Calculated properties

compound & space group & theory & bulk modulus [GPa] & experiment \\
\hline
BaCaSc2F10 & I4/mmm & r2SCAN & 107 & - \\
CuNiMn4Se8 & F-43m & r2SCAN & 69 & - \\
GaNi2Ho6 & Immm & r2SCAN & 64 & - \\
AlB2-type tantalum diboride & - & r2SCAN & 317 & bulk modulus = 336.3 GPa (AlB2-type hexagonal, powder, equation of state from high-pressure X-ray diffraction) \\